First-principles data

Calculations on Ba₂CoReO₆ (space group Fm3̄m, cubic) (temperature: 300) with Boltzmann equation in PET-OMat, on a structure that the potential relaxed and DFT didn't yield an average phonon linewidth as a percentage of frequency at 300 K from a BTE calculation with a machine learning potential (MLP) of 2.44 %, a ratio of coherences' conductivity κC to total lattice thermal conductivity at 300 K (Boltzmann equation, machine-learned force field) of 6.35 %, a four-phonon scattering fraction for heat-carrying phonons at 300 K (BTE, MLIP) of 10.2 % and a MFP below which phonons contribute 50% of κ_lat at 300 K (ML potential, BTE) of 20.3 nm.

With r2SCAN, we obtain for BeCdSi₂Sb₄ (space group I4̄, tetragonal) a crystallographic density Dx of 5.04 g/cc, an E_compound − E_competing phases of 79 meV per atom and a cohesive energy of the solid of 3.00 eV/atom.

Experiment gives ZnS (phase not stated) a Young's modulus of 74.5 GPa. Experiment gives ZnS (sphalerite, F-43m) a shear modulus of 31.5 GPa (298 K). Calculations on ZnS (space group R3m, rhombohedral) with r2SCAN yield a modulus of rigidity of 36 GPa and a Young's modulus E of 93 GPa.

Calculations on Pd₂GaTe (space group P2₁/c, monoclinic) with r2SCAN+rVV10 yield a crystallographic density Dx of 9.10 g/cc, an E_compound − E_competing phases of 41 meV per atom, a cohesive energy of the solid of 4.11 eV/atom and a Fermi-level density of states of 0.32 per eV per atom.

When FeIn2S4 (alloy, Fd-3m) is measured, the band gap is 1.46 eV (20 K, optical transmission). Calculations on FeIn2S4 (space group P-3m1) with HSE06 yield a theoretical minimum direct band gap of 1.80 eV.

With HSE06, we obtain for LiCr(PO₄)F (space group P1̄, triclinic) a theoretical minimum direct band gap of 4.32 eV.

Calculations on the (001) face of V₅AlC₂ (space group Immm, orthorhombic) with r2SCAN yield an electron work function of 4.5 eV.

Calculations on Tl₂Ba₃O₆ (space group I4/mmm, tetragonal) with r2SCAN yield a theoretical band gap Eg of 0.0 eV.